Task: estimate the r2SCAN meta-GGA result for Sc8Ge3Te4S [R-3m] (remark: metallic, and in good metals electrons carry most of the heat).
Answer: bulk modulus divided by modulus of rigidity 1.51, longitudinal sound velocity 5.26 km s⁻¹, speed of sound (transverse waves) 3.12 km s⁻¹, average elastic wave velocity vm 3.46 km s⁻¹, Debye temp. 362 K and theoretical minimum κL 0.79 W m-1 K-1

Task: estimate the r2SCAN+U+rVV10 result for Cs3Cr2I9 [P6_3/mmc].
Answer: bulk modulus divided by modulus of rigidity 1.93, longitudinal sound velocity 2.18 km s⁻¹, speed of sound (transverse waves) 1.21 km s⁻¹, average elastic wave velocity vm 1.34 km s⁻¹, Debye temp. 117 K and theoretical minimum κL 0.22 W m-1 K-1

Q: What does r2SCAN+rVV10 give for Ba2Y3Se6 [C2/m] (remark: metallic, and in good metals electrons carry most of the heat)?
A: The bulk modulus divided by modulus of rigidity is 1.71, the longitudinal sound velocity is 4.19 km s⁻¹, the speed of sound (transverse waves) is 2.40 km s⁻¹, the average elastic wave velocity vm is 2.67 km s⁻¹, the Debye temp. is 254 K and the theoretical minimum κL is 0.51 W m-1 K-1.

Q: What does r2SCAN meta-GGA give for La2MnCuAs2O2 [P-4m2] (remark: metallic, and in good metals electrons carry most of the heat)?
A: The bulk modulus divided by modulus of rigidity is 1.94, the longitudinal sound velocity is 4.55 km s⁻¹, the speed of sound (transverse waves) is 2.52 km s⁻¹, the average elastic wave velocity vm is 2.80 km s⁻¹, the Debye temp. is 315 K and the theoretical minimum κL is 0.76 W m-1 K-1.

Q: What does r2SCAN meta-GGA give for NiCu6Ga [I4/mmm] (remark: metallic, and in good metals electrons carry most of the heat)?
A: The bulk modulus divided by modulus of rigidity is 3.16, the longitudinal sound velocity is 5.07 km s⁻¹, the speed of sound (transverse waves) is 2.39 km s⁻¹, the average elastic wave velocity vm is 2.69 km s⁻¹, the Debye temp. is 354 K and the theoretical minimum κL is 1.1 W m-1 K-1.

Task: estimate the r2SCAN meta-GGA result for CuPtGaO4 [Imma].
Answer: bulk modulus divided by modulus of rigidity 2.69, longitudinal sound velocity 5.55 km s⁻¹, speed of sound (transverse waves) 2.76 km s⁻¹, average elastic wave velocity vm 3.10 km s⁻¹, Debye temp. 415 K and theoretical minimum κL 1.2 W m-1 K-1

Q: What does r2SCAN+U give for MnFe3Sn2(PO4)6 [R3]?
A: The bulk modulus divided by modulus of rigidity is 2.66, the longitudinal sound velocity is 7.26 km s⁻¹, the speed of sound (transverse waves) is 3.63 km s⁻¹, the average elastic wave velocity vm is 4.07 km s⁻¹, the Debye temp. is 525 K and the theoretical minimum κL is 1.5 W m-1 K-1.

Q: What does r2SCAN+U give for Zn2Cr3O8 [P-1]?
A: The bulk modulus divided by modulus of rigidity is 2.80, the longitudinal sound velocity is 6.89 km s⁻¹, the speed of sound (transverse waves) is 3.39 km s⁻¹, the average elastic wave velocity vm is 3.81 km s⁻¹, the Debye temp. is 516 K and the theoretical minimum κL is 1.6 W m-1 K-1.

Q: What does r2SCAN+U give for BaVO3 [C222_1]?
A: The bulk modulus divided by modulus of rigidity is 1.51, the longitudinal sound velocity is 6.14 km s⁻¹, the speed of sound (transverse waves) is 3.64 km s⁻¹, the average elastic wave velocity vm is 4.03 km s⁻¹, the Debye temp. is 512 K and the theoretical minimum κL is 1.4 W m-1 K-1.

Q: What does r2SCAN meta-GGA give for TiWP2 [Imm2] (remark: metallic, and in good metals electrons carry most of the heat)?
A: The bulk modulus divided by modulus of rigidity is 1.63, the longitudinal sound velocity is 6.56 km s⁻¹, the speed of sound (transverse waves) is 3.81 km s⁻¹, the average elastic wave velocity vm is 4.23 km s⁻¹, the Debye temp. is 514 K and the theoretical minimum κL is 1.3 W m-1 K-1.

Task: estimate the r2SCAN meta-GGA result for CaMgNi2In4 [Amm2] (remark: metallic, and in good metals electrons carry most of the heat).
Answer: bulk modulus divided by modulus of rigidity 2.16, longitudinal sound velocity 4.19 km s⁻¹, speed of sound (transverse waves) 2.24 km s⁻¹, average elastic wave velocity vm 2.50 km s⁻¹, Debye temp. 274 K and theoretical minimum κL 0.65 W m-1 K-1

In experiments on Al (Fm-3m), the longitudinal speed of sound is 6.26 km/s (293 K, isotropic solid), the transverse speed of sound is 3.13 km/s, the mean speed of sound is 3.42 km/s (Debye average of CRC Handbook measured speeds) and the Debye temperature is 428 K (referred to 0 K).
Task: estimate the r2SCAN meta-GGA result for dhcp aluminum (remark: metallic, and in good metals electrons carry most of the heat).
Answer: bulk modulus divided by modulus of rigidity 2.15, longitudinal sound velocity 7.27 km s⁻¹, speed of sound (transverse waves) 3.90 km s⁻¹, average elastic wave velocity vm 4.35 km s⁻¹, Debye temp. 515 K and theoretical minimum κL 1.3 W m-1 K-1